First-principles data

r2SCAN+D3(BJ) gives 1T-vanadium diselenide an a of 3.401 Å and a lattice constant c of 6.078 Å. In experiments on VSe2 (P-3m1), a = 3.352, c = 6.104 Å (octahedral, metal-rich sample).
r2SCAN predicts that a Ga_In center in AlCInSc2 in #123 (substituted fraction x = 1/6) has an a of 4.596 Å, a lattice constant c of 3.987 Å, a mean distance between the dopant and its 12 nearest neighbours of 3.077 Å and a volumetric strain based on volume per atom of -0.975 %.
PBEsol gives CdIn8 in I4/mmm an a of 9.921 Å, a lattice constant c of 4.526 Å, a density of 7.686 g/cm3, a ⟨dNN⟩ of 3.229 Å and an average distance d_avg from In to the 12 nearest atoms of 3.276 Å.
r2SCAN predicts that Ga4Al2P3As3 in Pm has an a of 6.814 Å, a b lattice parameter of 3.934 Å and a lattice constant c of 9.642 Å.
r2SCAN gives Cu substituting for Au in Be12Au in I4/mmm (1 in 4) an a of 7.297 Å, a lattice constant c of 4.248 Å, a mean distance between the dopant and its 20 nearest neighbours of 2.684 Å and a volumetric strain based on volume per atom of -0.984 %.
r2SCAN gives AuCo14Ni12 in #139 an a of 7.426 Å and a lattice constant c of 10.66 Å.
r2SCAN predicts that a Ga_Zn center in BeS2Zn in #122 (substituted fraction x = 1/8) has an a of 5.187 Å, a lattice constant c of 10.13 Å, a mean distance between the dopant and its 4 nearest neighbours of 2.448 Å and a volumetric strain based on volume per atom of 1.237 %.
r2SCAN gives a Sc_Nb center (next to 4 Mo and 4 Rh) in Mo3Nb4Rh in #47 (substituted fraction x = 1/16) an a of 3.222 Å, a b lattice parameter of 4.525 Å, a lattice constant c of 9.074 Å, a mean distance between the dopant and its 8 nearest neighbours of 2.788 Å and a volumetric strain based on volume per atom of 0.255 %.
r2SCAN predicts that Mo substituting for Ge (5-fold site) in Ru2Ge3 in P-4c2 (8.33% Mo) has an a of 5.752 Å, a lattice constant c of 9.348 Å, a mean distance between the dopant and its 2 nearest neighbours of 2.488 Å and a volumetric strain based on volume per atom of 1.319 %.
r2SCAN predicts that a Ga_In center in Al4InP3Sb2 in #160 (substituted fraction x = 1/4) has an a of 4.113 Å, a lattice constant c of 50.45 Å, a mean distance between the dopant and its 4 nearest neighbours of 2.470 Å and a volumetric strain based on volume per atom of -1.187 %.
r2SCAN gives P substituting for C (site 3 of 3) in Ge3SiC4 in Cm (1 in 16) an a of 6.557 Å, a b lattice parameter of 6.691 Å, a lattice constant c of 5.524 Å, a mean shortest interatomic distance from the doping site of 1.854 Å and a volumetric strain based on volume per atom of 3.783 %.
r2SCAN predicts that Mg2Cd3Te5 in I-4m2 has an a of 4.621 Å, a lattice constant c of 32.43 Å, a density of 4.910 g/cm3, a ⟨dNN⟩ of 2.813 Å and a closest atom–atom distance of 2.796 Å.
HSE06 predicts that orthorhombic CsO4I in Pnma has an a of 5.994 Å, a b lattice parameter of 6.149 Å, a lattice constant c of 14.64 Å, a density of 3.985 g/cm3, a ⟨dNN⟩ of 1.991 Å and a closest atom–atom distance of 1.762 Å. Experiment gives CsO4I (Pnma) a = 5.863, b = 6.035, c = 14.377 Å (diffraction, on the paper's own axes) and a density of 4.26 g/cm³.
r2SCAN gives Nb2Si6Ti in #21 an a of 4.758 Å, a b lattice parameter of 8.271 Å, a lattice constant c of 6.574 Å, a density of 5.164 g/cm3, a ⟨dNN⟩ of 2.564 Å and a closest atom–atom distance of 2.545 Å.
HSE06 gives Ge5SSe3Te in #160 an a of 3.949 Å, a lattice constant c of 52.49 Å, a density of 5.339 g/cm3, a ⟨dNN⟩ of 2.650 Å and a closest atom–atom distance of 2.564 Å.
r2SCAN predicts that As4Ru6Y in #187 has an a of 7.127 Å and a lattice constant c of 3.830 Å.